{"compound": "HfTi2N3", "space_group": "Immm", "system": "C substituting for N (site 1 of 2), 6.67% C", "method": "GGA-PBE", "lattice constant a [Å]": 3.092, "lattice constant b [Å]": 4.377, "lattice constant c [Å]": 9.256, "mean distance from the doped site to its 6 nearest neighbours [Å]": 2.164, "change in volume per atom [%]": 0.423}
{"compound": "Y2ScInN4", "space_group": "C2/m", "method": "GGA-PBEsol", "lattice constant a [Å]": 21.87, "lattice constant b [Å]": 3.344, "lattice constant c [Å]": 5.756, "density [g/cm³]": 6.243, "mean distance to the nearest neighbour [Å]": 2.329, "β of the conventional cell [°]": 95.81}
{"compound": "GeAsSe", "space_group": "Pnna, No. 52", "method": "r²SCAN+D3(BJ)", "lattice constant a [Å]": 5.081, "lattice constant b [Å]": 10.18, "lattice constant c [Å]": 11.89, "density [g/cm³]": 4.892, "mean distance to the nearest neighbour [Å]": 2.392, "mean spacing of the layers [Å]": 5.946, "observed": "a = 5.062, b = 10.117, c = 11.687 Å (diffraction, on the paper's own axes), density 5.03 g/cm³ (X-ray density, X-ray diffraction)"}
{"compound": "tin carbide", "space_group": "P63mc, No. 186", "method": "r²SCAN", "lattice constant a [Å]": 3.568, "lattice constant c [Å]": 17.49}